DFT results

hybrid DFT (HSE06) gives the (010) surface of In3Al2P4As in Imm2 (6.1 Å film) a computed VBM–CBM gap of 0.81 eV. DFT (LDA) gives the (001) surface of TiPd₂ in I4/mmm, tetragonal (film 8.6 angstroms in thickness) a computed VBM–CBM gap of 0.00 eV. hybrid DFT (HSE06) gives a (001) film of Ca4PtAu (about 11 Å thick (on the ordered crystal's own axes), with Sr for the outermost Ca) a computed VBM–CBM gap of 0.00 eV. hybrid DFT (HSE06) predicts that the (112̄0) surface of AgCuF₆ in R3̄, rhombohedral (film 7.9 angstroms in thickness) has a computed VBM–CBM gap of 1.32 eV. DFT-PBEsol predicts that a (100)-cut slab of RuCoNiAl (approximately 7 Å thick) has a computed VBM–CBM gap of 0.00 eV. HSE12s gives the (110) surface of ZrRuNiIn in F4̄3m, cubic (film 4.5 angstroms in thickness) a computed VBM–CBM gap of 0.00 eV. hybrid DFT (HSE06) predicts that LaScO₄ in Cm, monoclinic has a computed VBM–CBM gap of 5.13 eV. DFT-PBEsol gives the (100) surface of CuZrP₂ in P4/nmm, tetragonal (film 5.3 angstroms in thickness) a computed VBM–CBM gap of 0.00 eV. optB88-vdW gives a nanosheet of h-W₂N₃ (3 layers thick) a computed VBM–CBM gap of 0.00 eV. DFT (r2SCAN) predicts that Fr₆H₂BrF₃ in Cm, monoclinic has a computed VBM–CBM gap of 3.00 eV. HSE03 predicts that the (001) surface of ZrTaSi in I4/mmm (21.9 Å film) has a computed VBM–CBM gap of 0.00 eV. DFT (r2SCAN) gives the (010) surface of TaNbCo2 in P21/m (5.9 Å film) a computed VBM–CBM gap of 0.00 eV. hybrid DFT (HSE06) gives a (10-10) film of La2Pd6Al (about 10 Å thick (on the ordered crystal's own axes)) a computed VBM–CBM gap of 0.00 eV. hybrid DFT (HSE06) predicts that a (010) film of BaMgF4 (about 7 Å thick, with Cl for the outermost F) has a computed VBM–CBM gap of 4.40 eV. HISS predicts that BaPdGe in P2₁3, cubic has a computed VBM–CBM gap of 0.00 eV. DFT (r2SCAN) gives the (101̄0) surface of Ni₃Au₂CuSn₆ in P3̄1m, trigonal (film 12.2 angstroms in thickness) a computed VBM–CBM gap of 0.00 eV. PBEsol+DMFT gives the (101) surface of Ta₄NiP in P4/mcc, tetragonal (film 3.8 angstroms in thickness) a computed VBM–CBM gap of 0.00 eV. r²SCAN+rVV10+SOC gives TaPtZn₂ in P4mm, tetragonal a computed VBM–CBM gap of 0.00 eV. hybrid DFT (HSE06) gives the (112̄0) surface of AlBN₂ in R3m, rhombohedral (film 4.3 angstroms in thickness) a computed VBM–CBM gap of 2.34 eV. r²SCAN+SOC predicts that the (112̄0) surface of RaCd₂P₂ in P3̄m1, trigonal (film 4.4 angstroms in thickness) has a computed VBM–CBM gap of 1.24 eV. hybrid DFT (HSE06) predicts that ZrTa₂Ir₂Ga₂ in R3̄m, rhombohedral has a computed VBM–CBM gap of 0.00 eV. DFT-PBEsol predicts that the (111) surface of Ag₃ZnIn₈ in Pm3̄m, cubic (film 7.5 angstroms in thickness) has a computed VBM–CBM gap of 0.00 eV. AM05 predicts that the (110) surface of Ti₂TaMn₃ in P4/mmm, tetragonal (film 8.4 angstroms in thickness) (remark: doubtful) has a computed VBM–CBM gap of 0.00 eV. hybrid DFT (HSE06) gives the (001) surface of Ca₂FeN₂ in C2/m, monoclinic (film 22.5 angstroms in thickness) (remark: not the ground state) a computed VBM–CBM gap of 0.78 eV. hybrid DFT (HSE06) predicts that the (100) surface of Pb2AuI7 in P-1 (4.3 Å film) has a computed VBM–CBM gap of 1.63 eV. DFT (r2SCAN) gives the (001) surface of thenardite-type Cd₂SiO₄ (film 14.8 angstroms in thickness) a computed VBM–CBM gap of 1.91 eV. hybrid DFT (HSE06) predicts that the (110) surface of xenotime HoPO₄ (film 4.9 angstroms in thickness) has a computed VBM–CBM gap of 5.89 eV. As measured, PtO2 (P-3m1) has a band gap of 1.8 eV (nanostructure, quoted from Jin et al.). HSE12 gives β-PtO₂ a computed VBM–CBM gap of 2.50 eV. hybrid DFT (HSE06) predicts that the (110) surface of CoNi₄Al₅ in C2/m, monoclinic (film 7.6 angstroms in thickness) has a computed VBM–CBM gap of 0.00 eV. DFT-PBEsol gives Ru2GeSn in P4/mmm a computed VBM–CBM gap of 0.00 eV. HISS gives the (010) surface of RbKC2 in Pnma (8.6 Å film) a computed VBM–CBM gap of 4.10 eV. TM predicts that RuAg₆Pd₂ in Immm, orthorhombic has a computed VBM–CBM gap of 0.00 eV.